- Ca$_2$Co$_2$CuO$_5$ (space group #38): DFT-PBEsol highest spin moment of any atom 1.460 μ_B
- Tl2MnF6 (space group P-3m1): DFT-HSE06 highest spin moment of any atom 2.877 μ_B
- CrAl (space group #227), under biaxial strain of -1.5% in the (110) plane: DFT-PBEsol highest spin moment of any atom 1.190 μ_B, MAE (positive for easy axis) 0.001 meV per atom, E$_{MCA}$/V (easy axis positive) 0.015 MJ/m³, orbital magnetic moment μ$_L$ of the most magnetic species -0.003 μ_B, E$_{strain}$ 5.352 meV per atom
- SrCo2O3 (space group Cmmm): HSE03 (remark: doubtful) highest spin moment of any atom 1.711 μ_B
- tetragonal ZnV$_2$O$_4$, under biaxial strain of +2% in the (100) plane: DFT-HSE06 highest spin moment of any atom 1.828 μ_B [experiment: unstrained ZnV2O4 (I41/amd): ordered moment = 0.65 μB (for V, 1.8 K, neutron powder diffraction)]
- VCuO$_2$ (space group #194), at the lattice parameters of ScCuO$_2$: DFT-HSE06 highest spin moment of any atom 1.891 μ_B
- TiAlO3 (space group #148): DFT-HSE06 highest spin moment of any atom 0.859 μ_B
- CsVSb (space group #129): DFT-HSE06 highest spin moment of any atom 1.983 μ_B
- CsReF6 (space group R-3m): mTASK highest spin moment of any atom 1.921 μ_B
- Hf2TiCrN4 (space group Pmm2), -0.8% biaxial strain in the (100) plane: DFT-HSE06 highest spin moment of any atom 2.903 μ_B
- H$_6$VO$_3$F$_3$ (space group #160): DFT-HSE06 highest spin moment of any atom 1.538 μ_B
- Tl$_2$MnSiTe$_4$ (space group #121): PBEsol+SOC highest spin moment of any atom 4.188 μ_B, largest orbital moment magnitude on any atom 0.030 μ_B
- TlCrIO$_6$ (space group #5), ↑↑ spin arrangement: PBEsol+U highest spin moment of any atom 1.748 μ_B
- Zn6MnO8 (space group Fm-3m): DFT (LDA) highest spin moment of any atom 2.709 μ_B
- LiEuBi (space group #194), at the lattice parameters of LiBaBi: DFT-HSE06 highest spin moment of any atom 6.744 μ_B
- Pb2FeNbO6 (space group Fm-3m), +2.4% uniaxial strain along [110]: DFT-HSE06 (remark: not the ground state) highest spin moment of any atom 4.244 μ_B, E$_{strain}$ 4.661 meV per atom, uniaxial normal stress (compression negative) 5.061 GPa [experiment: unstrained PbFe0.5Nb0.5O3 (alloy, rhombohedral perovskite, R3): ordered moment = 2.55 μB (polycrystal, for Fe, 4.2 K, neutron diffraction)]
- CuMnO$_2$ (space group #2), under biaxial strain of -2% in the (001) plane: DFT (LDA) highest spin moment of any atom 3.716 μ_B [experiment: unstrained CuMnO2 (triclinic low-temperature crednerite (C-1 setting), P-1): ordered moment = 3.03 μB (for Mn, 4 K, neutron powder diffraction)]
- MnBiAsO$_5$ (space group #2): DFT-PBEsol highest spin moment of any atom 4.386 μ_B
- MnZrO$_3$ (space group #161): LDA+U highest spin moment of any atom 4.074 μ_B
- CsRb2IrO4 (space group I-4m2): SCAN+rVV10 highest spin moment of any atom 0.945 μ_B
- Mo$_2$VSe$_2$Te$_4$ (space group #156), under biaxial strain of +2% in the (0001) plane: DFT-HSE06 highest spin moment of any atom 1.483 μ_B
- AuCoCl$_3$ (space group #36): r²SCAN+D3(BJ) highest spin moment of any atom 2.544 μ_B
- Ag$_2$MnSiSe$_4$ (space group #82): r²SCANh highest spin moment of any atom 4.431 μ_B
- Zn$_4$MnSe$_4$Te (space group #82): PBEsol+SOC highest spin moment of any atom 4.258 μ_B, largest orbital moment magnitude on any atom 0.012 μ_B